Simulation summary

compound	space group	system	theory	remark	result	lab value
AlHfN3Ti3	No. 164	ε_[0001] = -0.5%, uniaxial	DFT-LDA	-	volume 11.4 Å³ per atom	-
AuSn3	No. 221	-	DFT (PBE)	without LO-TO splitting	highest zone-center phonon 109 cm⁻¹	-
NbW2Mo2	Cm	+1.2% biaxial strain in the (001) plane	PET-MAD-S 1.6 (machine-learned potential)	-	volume 16.5 Å³ per atom	-
NiAs-type SbTi	No. 194	-	PET-OMat-S (machine-learned potential)	without LO-TO splitting	highest zone-center phonon 237 cm⁻¹	-
YScGaN3	P3m1	+0.75% biaxial strain in the (0001) plane	DFT (PBE)	-	lattice constant a 3.292 Å; lattice constant c 7.749 Å; density 5.606 g/cm³; mean distance to the nearest neighbour 2.274 Å; shortest distance from Sc to its first shell of neighbours 2.255 Å; longest distance from Sc to its first shell of neighbours 2.317 Å	-
InGaSeTe	Ima2	-	DFT (PBEsol)	-	theoretical band gap 0.00 eV	-
ordered CdHf0.5Zr0.5O3	No. 225	-	DFT (PBEsol)	doubtful	density of states within about 0.2 eV of the Fermi level 0.069 states/eV per atom	-
EuHo2S4	No. 62	-	PBE+U	-	formation energy -2.41 eV per atom	-
Cd2SSe	P3m1	-	DFT (r2SCAN)	without LO-TO splitting	highest zone-center phonon 291 cm⁻¹	-
CuW	No. 129	-	LAK	-	volume 14.4 Å³ per atom	-
CdPbSSe	R3m	-	DFT (PBE)	-	electron effective mass 0.22 electron masses	-
Co2IrRh	No. 166	-	SevenNet-0 (machine-learned potential)	-	formation energy 0.06 eV per atom	-
defect chalcopyrite CdGa2Te4	-	+1% isotropic strain within the (100) plane	PET-OMAD-S+D3(BJ) (machine-learned potential)	-	volume 29.9 Å³ per atom	unstrained CdGa2Te4 (I-4): volume 31.32 Å³/atom (diffraction)
PtPd2	Cmmm	-	DFT (PBE)	-	volume 15.4 Å³ per atom	-
CoFeN2	P-4m2	+0.8% biaxial strain in the (001) plane	DFT (PBE)	-	lowest optical phonon at the zone centre (negative if imaginary) 142.0 cm⁻¹	-
ordered Hf0.5Zr0.5S2	No. 119	-	PBE0@PBE	-	theoretical smallest direct gap 2.284 eV	-
RhRu3	No. 187	-1.5% (0001) biaxial strain, out-of-plane dimension fixed	PET-MAD-S 1.6 (machine-learned potential)	-	lowest optical phonon at the zone centre (negative if imaginary) 120.7 cm⁻¹	-
defect chalcopyrite Al2Se4Zn	-	-	DFT (PBE)	-	volume 24.8 Å³ per atom	volume 23.58 Å³/atom (diffraction)
ordered LaCl1.5Br1.5	No. 174	-	DFT (PBEsol)	-	shear modulus (Hill average) 17.84 GPa; Young's modulus (Hill average) 45.60 GPa; elastic constant C11 48.30 GPa; elastic constant C12 18.20 GPa; elastic constant C13 29.93 GPa	-
MoPb2	P6422	-2.25% uniaxial strain along [1-100]	DFT (PBEsol)	-	lattice constant a 5.351 Å; lattice constant c 7.593 Å; density 13.30 g/cm³; mean distance to the nearest neighbour 2.959 Å; shortest distance from Pb to its first shell of neighbours 2.956 Å; longest distance from Pb to its first shell of neighbours 3.792 Å	-
trigonal Te	-	-	DFT (r2SCAN)	-	lowest optical phonon at the zone centre (negative if imaginary) 82.21 cm⁻¹	-
AlHO2	No. 36	+1.6% isotropic strain within the (010) plane	HSE06@PBE	-	theoretical smallest direct gap 7.128 eV	-
ordered Ge0.625Si0.375	No. 8	-	B3LYP	-	theoretical smallest direct gap 1.214 eV	-
KYSn2O6	Amm2	-	DFT (r2SCAN)	-	formation energy -2.33 eV per atom	-
CoFeNi2	No. 160	at 1.5 GPa	PET-OMat-S (machine-learned potential)	-	volume 11.1 Å³ per atom	-
GaAl2N3	Cm	+0.75% biaxial strain in the (010) plane	DFT (PBEsol)	-	electron effective mass 0.26 electron masses	-
LuPb2TaO6	R3	-	MACE-MPA-0 (machine-learned potential)	-	formation energy -2.49 eV per atom	-
BiSb3Se3Te3	-	sheet	WC	-	ionization energy 5.22 eV	-
4H-CSi	-	-	revPBE	-	volume 10.7 Å³ per atom	CSi (24-layer polytype, R3m): volume 10.37 Å³/atom (diffraction)
ordered In0.4Ga0.6P0.2Sb0.8	No. 160	-3% (10-10) biaxial strain, out-of-plane dimension fixed	WC	-	energy relative to the unstrained cell 21.43 meV/atom; mean in-plane stress, positive in tension -4.136 GPa	-
AgAl2Cu3Ti2	No. 6	-	DFT-LDA	-	magnetic moment 0.00 μB per atom	-
CuIn	Pm-3m	-	DFT (PBEsol)	-	density of states within about 0.2 eV of the Fermi level 0.395 states/eV per atom; mean Fermi velocity 10.88 10⁵ m/s; energy relative to the P4/mmm structure 9.03 meV/atom	-